Compound	Symmetry	System	Theory	Result	measured
Li-Au-Ga-Pb compound Li4Au2GaPb	R3m, No. 160	-	GGA-PBE	lattice constant a 4.551 Å; lattice constant c 22.84 Å	-
BAl3P2As2	P3m1, No. 156	-	r²SCAN	lattice constant a 3.776 Å; lattice constant c 12.60 Å	-
orthorhombic HgO	-	substitutional Br on the O site, site fraction 1/16	r2SCAN+D3(BJ)	lattice constant a 6.796 Å; lattice constant b 5.674 Å; lattice constant c 3.620 Å; mean distance from the doped site to its 2 nearest neighbours 2.694 Å; change in volume per atom 7.155 %	-
K4IrO4	I4/m	-	GGA-PBEsol	lattice constant a 7.808 Å; lattice constant c 5.333 Å; density 4.214 g/cm³; mean distance to the nearest neighbour 2.207 Å; shortest distance between two atoms 1.917 Å	-
body-centered cubic W	-	-	GGA-PBEsol	lattice constant a 3.157 Å; density 19.40 g/cm³; mean distance to the nearest neighbour 2.734 Å; shortest distance between two atoms 2.734 Å	a = 3.165 Å (powder, X-ray diffraction standard value), density 19.3 g/cm³ (bulk)
Si3C	P-4m2	-	r²SCAN	lattice constant a 3.427 Å; lattice constant c 4.999 Å	-
La2O2Se	P-3m1	As substituting for Se, 1 in 6	GGA-PBE	lattice constant a 4.089 Å; lattice constant c 7.244 Å; mean distance from the doped site to its 6 nearest neighbours 3.172 Å; change in volume per atom 0.429 %	-
TaHfSe2Te2	Pm, No. 6	-	PBE+D3(BJ)	lattice constant a 6.336 Å; lattice constant b 3.650 Å; lattice constant c 6.374 Å; density 8.702 g/cm³; mean distance to the nearest neighbour 2.681 Å; β of the conventional cell 90.02 °	-
ZrTe	P-6m2	Ti substituting for Zr, 5.56% Ti	GGA-PBE	lattice constant a 3.789 Å; lattice constant c 3.880 Å; mean distance from the doped site to its 6 nearest neighbours 2.876 Å; change in volume per atom -0.592 %	-
Ga3AsSb2	P3m1, No. 156	substitutional Te on the As site, site fraction 1/4	GGA-PBE	lattice constant a 4.347 Å; lattice constant c 10.59 Å; mean distance from the doped site to its 4 nearest neighbours 2.803 Å; change in volume per atom 3.354 %	-
CsCl-type CsBr	Pm-3m, No. 221	-	GGA-PBEsol	lattice constant a 4.247 Å; density 4.614 g/cm³; mean distance to the nearest neighbour 3.678 Å; mean distance from Br to its 8 nearest neighbours 3.678 Å	a = 4.29 Å (CsCl type (B2), 298 K), density 4.44 g/cm³ (Tl-activated scintillator)
Zr6CN3	R3, No. 146	-	GGA-PBE	lattice constant a 5.671 Å; lattice constant c 15.80 Å	-
Sb2S3	Pnma, No. 62	substitutional Bi on the Sb site (3-fold site), site fraction 1/16	PBE+D3(BJ)	lattice constant a 11.14 Å; lattice constant b 3.850 Å; lattice constant c 10.93 Å; mean distance from the doped site to its 3 nearest neighbours 2.701 Å; change in volume per atom 0.290 %	-
cubic diamond (C)	-	P at a substitutional site, site fraction 1/54	GGA-PBE	lattice constant a 3.604 Å; mean distance from the doped site to its 4 nearest neighbours 1.709 Å; change in volume per atom 2.873 %	-
ScGe (scandium germanide)	Cmcm, No. 63	-	GGA-PBE	lattice constant a 4.021 Å; lattice constant b 10.13 Å; lattice constant c 3.787 Å; density 5.064 g/cm³; mean distance to the nearest neighbour 2.702 Å; shortest distance between two atoms 2.636 Å	a = 4.007, b = 10.06, c = 3.762 Å (powder, diffraction, on the paper's own axes)
BiSbSe2	P3m1, No. 156	-	PBE+D3(BJ)	lattice constant a 4.160 Å; lattice constant c 22.41 Å	-
Ga4Se3S	P3m1, No. 156	-	r2SCAN+D3(BJ)	lattice constant a 3.710 Å; lattice constant c 15.93 Å	-
MoWO6 (molybdenum tungsten oxide)	P4mm, No. 99	substitutional Ta on the W site, site fraction 1/4	GGA-PBEsol	lattice constant a 5.330 Å; lattice constant c 3.961 Å; mean distance from the doped site to its 5 nearest neighbours 1.937 Å; change in volume per atom 0.900 %	-
MgCeLuGe2 (magnesium cerium lutetium germanide)	Cmmm, No. 65	substitutional Si on the Ge site (next to 4 Ce, 1 Ge, 2 Lu and 2 Mg), with 12.5% silicon	GGA-PBEsol	lattice constant a 10.02 Å; lattice constant b 10.27 Å; lattice constant c 4.209 Å; mean distance from the doped site to its 9 nearest neighbours 2.906 Å; change in volume per atom -0.452 %	-
pyrite-type NiS2	Pa-3, No. 205	substitutional Sn on the Ni site, site fraction 1/8	GGA-PBEsol	lattice constant a 5.633 Å; mean distance from the doped site to its 6 nearest neighbours 2.606 Å; change in volume per atom 6.289 %	-
face-centered cubic Ag	-	-	LDA	lattice constant a 4.003 Å; density 11.17 g/cm³; mean distance to the nearest neighbour 2.830 Å; shortest distance between two atoms 2.830 Å	a = 4.09 Å (fcc), density 10.5 g/cm³ (pure)
2H-MoTe2	P63/mmc	-	rev-vdW-DF2	lattice constant a 3.544 Å; lattice constant c 14.15 Å; density 7.579 g/cm³; mean distance to the nearest neighbour 2.733 Å; mean spacing of the layers 7.075 Å	a = 3.519, c = 13.964 Å (2H, slightly Te-deficient, MoTe2-x with x 0.01 to 0.1), density 7.7 g/cm³
Cs-K compound CsK4	C2/m, No. 12	-	LDA	lattice constant a 21.37 Å; lattice constant b 7.271 Å; lattice constant c 4.540 Å; density 1.373 g/cm³; mean distance to the nearest neighbour 4.359 Å; β of the conventional cell 97.32 °	-
Pd-Cu-In compound Pd3Cu3In2	Pmm2, No. 25	substitutional Au on the Cu site (site 3 of 3), with 8.33% gold	r²SCAN	lattice constant a 3.806 Å; lattice constant b 4.020 Å; lattice constant c 7.947 Å; mean distance from the doped site to its 12 nearest neighbours 2.759 Å; change in volume per atom 1.322 %	-